First-principles data

According to PBEsol, wurtzite zinc(II) sulfide (space group P63mc) (wurtzite-type initial configuration) (remark: doubtful: it includes the strain energy of another functional's geometry) has a relative energy vs. the P63mc polymorph of 1.40 meV per atom.

At the r2SCAN level, Ga2AlP2As (space group P3m1) shows a me* of 0.13 m₀.

At the PET-OMat-S (machine-learned potential) level, As4Ba4MgZn (space group I222) (biaxially strained by -0.75% in the (001) plane) shows an E(ε) − E(0) of 0.810 meV per atom and a mean in-plane stress (negative in compression) of -0.547 GPa.

At the PBE level, GeO8TiZr2 (space group C2/m) (in the HfZr2TiO8 lattice) shows a me* of 0.72 m₀.

At the r2SCAN level, Mo3Ta (space group Cmmm) shows an average DOS within approximately ±0.2 eV of the Fermi level of 0.440 states/eV per atom and a mean Fermi speed of 7.039 10⁵ m/s.

At the PBEsol level, FeW (space group Cmmm) shows a density of 14.84 g/cc, a mean distance to the closest neighbouring atom of 2.579 Å, a unit-cell parameter a of 3.136 Å, a b lattice parameter of 4.178 Å, a cell length c of 4.096 Å and an average distance from the W site to its 14 nearest neighbors of 2.767 Å.

According to PBE, cementite (Fe3C) (space group Pnma) (+2% uniaxial strain along [001]) has a V/N of 10 Å³ per atom. In the lab, unstrained Fe3C (Pnma) shows a volume of 9.68 Å³/atom (200 K, diffraction).

At the LDA level, PdPtSi (space group P-62m) shows a V/N of 14 Å³ per atom.

At the PBE level, GeSi14Sn (space group P-42m) shows a lowest zone-center optical phonon frequency (negative if imaginary) of 84.37 cm-1.

At the HSE06@PBE level, cubic LaAlO3 (space group Pm-3m) (+2% biaxial strain in the (111) plane) shows a calculated electronic band gap of 5.0 eV. In experiments on unstrained LaAlO3 (amorphous), the band gap is 5.6 eV.

According to EAM (force field), AgW4 (space group Fmmm) (biaxially strained by +1.2% in the (001) plane) has an E(ε) − E(0) of 6.737 meV per atom and a mean in-plane stress (negative in compression) of 5.383 GPa.

At the PBEsol level, InN7Sc3Y3 (space group R3m) (biaxially strained by +0.75% in the (0001) plane) shows a V/N of 13 Å³ per atom.

According to PBE, MnNiPbRh (space group F-43m) has a formation energy from the elements of 0.1 eV/atom.

At the MACE-MPA-0 (machine-learned potential) level, CoCu5 (space group P-3m1) shows a lowest zone-center optical phonon frequency (negative if imaginary) of 54.66 cm-1.

According to r2SCAN, AgHf2 (space group I4/mmm) has a V/N of 20 Å³ per atom.

At the PBEsol level, HfMo2N3 (space group C2/m) shows a K0 of 331 GPa.

At the PET-OMat-S+D3(BJ) (machine-learned potential) level, tetragonal germanium oxide (uniaxially strained by +2% along [001], zero transverse strain) shows a lowest zone-center optical phonon frequency (negative if imaginary) of 141.0 cm-1.

According to PET-MAD-S 1.6 (machine-learned potential), CN3Ti8 (space group C222) (biaxially strained by +1% in the (001) plane) has an E(ε) − E(0) of 2.399 meV per atom and a mean in-plane stress (negative in compression) of 3.033 GPa.

According to PBEsol, InN5Sc4 (space group C2/m) (biaxially strained by +2% in the (001) plane) has a directionally averaged hole effective mass (harmonic mean) of 0.544 m₀, an E(ε) − E(0) of 11.27 meV per atom and a mean in-plane stress (negative in compression) of 7.743 GPa.

According to r2SCAN+rVV10, Ag4AsSbSr (space group R3m) (uniaxial [0001] strain of -2.4%) has an average DOS within approximately ±0.2 eV of the Fermi level of 0.120 states/eV per atom.

According to WC, As2Cu3Ni (space group P-4m2) has a V/N of 14 Å³ per atom.

At the PBE level, chalcopyrite magnesium silicon nitride (uniaxial [110] strain of -0.75%) shows a V/N of 11 Å³ per atom.

According to PBEsol, CMn2Na2S (space group P4mm) has a magnetization M of 0.3 μB/atom.

According to r2SCAN, Mn6SnBi (space group P-6m2) (remark: doubtful: it includes the strain energy of another functional's geometry) has a formation energy from the elements of 0.3 eV/atom.